We ran rev-vdW-DF2 on NaCeP$_{2}$Se$_{6}$ (space group P2$_{1}$/c) and found that its volume is 25.3 Å³ per atom. Experimentally, it has a volume of 25.52 Å³/atom (293 K, diffraction).
We ran r²SCAN on scacchite (MnCl2) (space group R-3m) and found that its formation energy is -1.62 eV per atom. Experimentally, it has a formation enthalpy of -481.3 kJ/mol, or -1.663 eV/atom (298 K).
We ran HSE06, corrected for spin-orbit coupling on KIn(TeO$_{3}$)$_{2}$ (space group Pnma) and found that its formation energy is -1.32 eV per atom.
When inverse spinel cobalt ferrite (space group Imma) is calculated with B3LYP, the spin moment of Co is 2.55 μB and the spin moment of Fe is 3.94 μB.